{"formula": "Ga₄In₂S₃Se₂Te", "sg": "Cm, no. 8", "xc": "r2SCAN+D3(BJ)", "mean electron effective mass [m_e]": 0.27}
{"formula": "β-MgMoO4", "sg": "C2/m", "xc": "DFT-HSE06", "calculated widest gap near the Fermi level [eV]": 5.148, "calculated gap between filled and empty levels [eV]": 5.148, "expt.": "optical gap = 4.97 eV (the energy at which the edge's Urbach tails converge, from 100 to 500 K, by optical absorption, on a single crystal)"}
{"formula": "LiTl₂TiCl₆ (lithium thallium titanium chloride)", "sg": "P3̄m1, no. 164", "case": "(101̄0) facet, film 17.8 angstroms in thickness", "xc": "MS-PBEl", "electron affinity [eV]": 3.66}
{"formula": "MgAl₂B₆ (magnesium aluminum boride)", "case": "(101̄0)-cut slab, ~14 Å thick ({11-20} of the parent hexagonal lattice), outermost Al replaced by Sn", "xc": "SG4", "remark": "doubtful", "work function [eV]": 3.78}
{"formula": "NSiTi₂", "sg": "R3̄m, no. 166", "xc": "r2SCAN+rVV10", "volume [Å³/atom]": 12.4}
{"formula": "HfS₂SeTe₃Zr₂", "sg": "Cm, no. 8", "xc": "HSE06+D3(BJ)", "calculated band gap [eV]": 0.00}
{"formula": "TlFeBr4", "sg": "Pnna", "case": "(001) surface, 15.2 Å film", "xc": "DFT-HSE06", "remark": "not the ground state", "surface energy [J/m2]": 0.02}
{"formula": "W3MoO8", "sg": "Cm", "case": "neutral W vacancy (site 1 of 3), 36-atom cell, from the pure elements", "xc": "r2SCAN+rVV10", "remark": "doubtful: it includes the strain energy of another functional's geometry", "formation energy [eV]": 0.55}
{"formula": "W₃Ga intermetallic", "sg": "Pm3̄n, no. 223", "case": "Pb-for-Ga substitution, 1 out of 8", "xc": "DFT-r2SCAN", "substitution energy [eV]": 3.15}
{"formula": "Cu4AlGa3Se2Te6", "sg": "P1", "xc": "DFT-PBEsol", "volume [Å³/atom]": 25.5}
{"formula": "Y₄HfC₅ (yttrium hafnium carbide)", "sg": "I4/m, no. 87", "xc": "PET-OMat-S (machine-learned potential)", "formation energy [eV/atom]": -0.22}
{"formula": "AuMgO₆Se₂", "sg": "P1̄, no. 2", "xc": "DFT-r2SCAN", "density of states within about 0.4 eV of the Fermi level [states/eV per atom]": 0.198}
{"formula": "RbAgO₂ (rubidium silver oxide)", "sg": "Pmmm, no. 47", "xc": "DFT-PBEsol", "calculated band gap [eV]": 0.71}
{"formula": "BaRu2O6", "sg": "P-31m", "xc": "DFT-r2SCAN", "volume [Å³/atom]": 14.8}
{"formula": "Cs₄O₅Sb₂", "sg": "Cm, no. 8", "xc": "DFT-HSE06", "volume [Å³/atom]": 28.0}
{"formula": "rhombohedral AlBiO₃", "case": "Sc-for-Bi substitution, 1 out of 8", "xc": "DD-r2SCANH", "calculated widest gap near the Fermi level [eV]": 4.982, "calculated gap between filled and empty levels [eV]": 4.982}
{"formula": "LiBaP (lithium barium phosphide)", "sg": "P6₃/mmc, no. 194", "case": "(112̄0) facet, film 9.0 angstroms in thickness", "xc": "DFT-HSE06", "calculated band gap [eV]": 1.41}
{"formula": "ScTiCu₄Al₂ intermetallic", "sg": "I4₁/amd, no. 141", "case": "(110) facet, film 8.6 angstroms in thickness", "xc": "DFT-r2SCAN", "density of states within about 0.2 eV of the Fermi level [states/eV per atom]": 0.527}
{"formula": "AlAsIn₄Sb₄", "sg": "Cm, no. 8", "xc": "DFT-r2SCAN", "remark": "doubtful: the k-mesh, or the interpolation on it, may be too coarse", "lattice constant a [Å]": 7.804, "lattice constant b [Å]": 4.544}
{"formula": "K₃NaNb₄O₁₂ (potassium sodium niobium oxide)", "sg": "Im3̄m, no. 229", "xc": "SevenNet-l3i5+D3(BJ) (machine-learned potential)", "volume [Å³/atom]": 13.0}
{"formula": "La₂SnPbO₂ (lanthanum tin lead oxide)", "sg": "P4mm, no. 99", "xc": "DFT-r2SCAN", "energy of mixing from LaSnO and LaPbO in the P4/nmm structure [meV/atom]": 2.685}
{"formula": "Sr2Ag6In", "sg": "P-3m1", "xc": "DFT-r2SCAN", "bulk modulus [GPa]": 57}
{"formula": "CsErS₂ (cesium erbium sulfide)", "sg": "R3̄m, no. 166", "xc": "DFT-PBEsol", "lattice constant a [Å]": 4.039, "lattice constant c [Å]": 23.54, "density [g/cm³]": 5.457, "mean distance to the nearest neighbour [Å]": 2.901, "shortest distance between two atoms [Å]": 2.726, "expt.": "a = 4.039, c = 24.017 Å"}
{"formula": "Hg₃S₆Se₂Zn₅", "sg": "P3m1, no. 156", "case": "Au-for-Hg substitution (site 3 of 3), 1 out of 9", "xc": "r2SCAN+SOC", "remark": "doubtful: it includes the strain energy of another functional's geometry", "substitution energy [eV]": 0.81}
{"formula": "Ti3Nb2Al2", "sg": "R-3m", "case": "(0001) surface, 13.3 Å film", "xc": "r2SCAN+rVV10", "calculated band gap [eV]": 0.00}
{"formula": "Pb₃Sn₂HgTe₆ (lead tin mercury telluride)", "sg": "Pm, no. 6", "case": "Sb-for-Te substitution (next to 5 Pb and 1 Sn), 1 out of 12", "xc": "DFT (LDA)", "remark": "doubtful: the cells may differ in a second way, such as a distortion that only some of them made, so their differences needn't come from the stated change", "density of states within about 0.4 eV of the Fermi level [states/eV per atom]": 0.347}
{"formula": "kawazulite (Bi₂SeTe₂)", "case": "Si-for-Te substitution, 1 out of 14", "xc": "r2SCAN+D3(BJ)", "lattice constant a [Å]": 4.290, "lattice constant c [Å]": 30.41, "mean distance from the doped site to its 3 nearest neighbours [Å]": 2.769, "change in volume per atom [%]": -2.487}
{"formula": "Fe₃Co₄NiB₄ (iron cobalt nickel boride)", "sg": "Cmm2, no. 35", "case": "Mn-for-Fe substitution (next to 4 B, 8 Co, 1 Fe and 2 Ni), 1 out of 9", "xc": "DFT-PBEsol", "density of states within about 0.4 eV of the Fermi level [states/eV per atom]": 0.890, "spin polarisation near the Fermi level [%]": -30.25, "net spin moment of the cell [μB]": 27.2, "largest spin moment on one atom [μB]": 1.865}
{"formula": "InGaPSb", "sg": "P3m1", "case": "As substituting for Sb, 1 in 9", "xc": "DFT-HSE06", "calculated widest gap near the Fermi level [eV]": 0.686, "calculated gap between filled and empty levels [eV]": 0.686}
{"formula": "AuSn₂ intermetallic", "sg": "C2/c, no. 15", "case": "Al-for-Sn substitution, 1 out of 16", "xc": "BLYP", "remark": "doubtful: it includes the strain energy of another functional's geometry", "substitution energy [eV]": -0.41}
{"formula": "BaCa₂Br₆ (barium calcium bromide)", "sg": "P3̄1m, no. 162", "xc": "DFT-HSE06", "lattice constant a [Å]": 7.473, "lattice constant c [Å]": 6.970}
{"formula": "RaSr2S3", "sg": "P-3m1", "case": "(10-10) surface, 11.3 Å film", "xc": "DFT-r2SCAN", "electron affinity [eV]": 2.37}